Computed values

We ran r²SCAN on Ta₃Ti₂W [Cmmm] and found that its lowest Γ-point phonon frequency excluding acoustic modes (imaginary reported as negative) is 81.36 cm-1.

When Al₂SSe₂ [Imm2] is calculated with PBEsol, the directional harmonic mean hole mass ⟨1/m_h*⟩⁻¹ is 1.152 m0, the G_VRH is 20.18 GPa, the VRH Young's modulus is 49.70 GPa, the polycrystalline Poisson's ratio ν (Hill average) is 0.231 and the longitudinal acoustic velocity (polycrystalline average) is 4.103 km/s.

When argon [Pm3̄n] is calculated with HSE06+D3, the theoretical lowest direct bandgap is 9.969 eV. Experimentally, Ar (Fm-3m) has a band gap of 14.2 eV (exciton series limit in absorption and reflection).

We ran HSE06 on Mo₄Nb₂W₃ [P3̄m1] ((0001) biaxial strain, ε_∥ = +1%, ε_⊥ = 0) and found that its density of electronic states g(E) within roughly 0.2 eV on either side of the Fermi level is 0.312 states/eV per atom, its elastic strain energy is 6.186 meV/atom and its direction-averaged in-plane stress σ_ip (positive for tension) is 6.084 GPa.

When barium trisulfide [Aea2] (uniaxially strained by +1.2% along [010]) is calculated with r²SCAN, the d_max from Ba to its first coordination shell is 3.519 angstrom and the average lateral strain is -0.526 %.

We ran PBEsol on HfZn₇ [Fm3̄m] and found that its density of electronic states g(E) within roughly 0.2 eV on either side of the Fermi level is 0.633 states/eV per atom, its G_VRH is 28.36 GPa, its VRH Young's modulus is 77.21 GPa, its single-crystal elastic constant C11 is 110.6 GPa, its single-crystal elastic constant C12 is 83.86 GPa and its single-crystal elastic constant C44 is 46.70 GPa.

We ran BEEF-vdW on Mg2ScSn [P4/mmm] (at 6 GPa) and found that its lowest Γ-point phonon frequency excluding acoustic modes (imaginary reported as negative) is 158.1 cm-1.

When CdZn3Te4 [Pm] is calculated with r²SCAN, the static dielectric constant κ is 10.4.

We ran PBEsol on YZn₂ [P6/mmm] and found that its compression modulus is 76 GPa.

When AsIn₃NP [P3m1] (at 1 GPa) is calculated with rMS-RPBEl, the density of electronic states g(E) within roughly 0.2 eV on either side of the Fermi level is 0.111 states/eV per atom.

When AsB₅P₃Sb [R3m] (sheared by +3.6% between the [11̄00] and [0001] axes) is calculated with PBE0, the theoretical lowest direct bandgap is 3.151 eV, the elastic strain energy is 6.714 meV/atom and the τ_shear is 4.484 GPa.

We ran r²SCAN on F₆Na₂Pd [P3̄m1] (at 5 GPa) and found that its V/N is 11.1 Å³/atom.